Simulation summary

NiAu5As [P4/mmm, tetragonal] | DFT (r2SCAN) | volume: 17.7 Å³ per atom
ZrPt2Se6 [C2/m], -2.4% biaxial strain in the (001) plane | HSE06+D3 | volume: 22.4 Å³ per atom
ZrSrSb [I4/mmm, tetragonal], (001) biaxial strain, ε = +1.2% | DFT (LDA) | volume: 28.0 Å³ per atom
GaNi5P [P4/mmm, tetragonal], (100) biaxial strain, ε = -1% | DFT (r2SCAN) | volume: 11.1 Å³ per atom
rock-salt zinc(II) sulfide, (001) biaxial strain, ε = -0.8% | PET-OMat-S (machine-learned potential) | volume: 16.5 Å³ per atom [expt.: unstrained ZnS (8-layer polytype, P63mc): volume 19.71 Å³/atom (diffraction)]
Zn2HgCdS4 [I-42m, tetragonal] | hybrid DFT (HSE06) | volume: 22.7 Å³ per atom
stannite HgCu2GeS4 [I-42m, tetragonal], uniaxial [100] strain of +2% | PET-MAD-S 1.6 (machine-learned potential) | volume: 20.0 Å³ per atom [expt.: unstrained HgCu2GeS4 (I-42m): volume 19.84 Å³/atom (diffraction)]
Ga2Al2P3As [P3m1, trigonal] | DFT (PBEsol) | volume: 20.9 Å³ per atom
γ-TiAl [P4/mmm], -0.5% uniaxial strain along [001] | hybrid DFT (HSE06) | volume: 16.0 Å³ per atom
CdZn3O4 [Cm] | DFT (PBEsol) | volume: 12.9 Å³ per atom
Al2CuIr [Cmme, orthorhombic], uniaxial [010] strain of -2.4% | DFT (r2SCAN) | volume: 13.1 Å³ per atom
Ca2N2Br [C2/c, monoclinic] | DFT (r2SCAN) | volume: 18.1 Å³ per atom
PtSnTiS6 [P3m1, trigonal], (0001) biaxial strain, ε = -1.6% | r²SCAN+rVV10 | volume: 20.2 Å³ per atom
Ir7Cu [Fm-3m, cubic] | DFT (r2SCAN) | volume: 14.0 Å³ per atom
ScTiRuIn [P4mm] | SCAN | volume: 17.9 Å³ per atom
Hf2TlC [P63/mmc], -3% uniaxial strain along [0001] | DFT (PBEsol) | volume: 17.1 Å³ per atom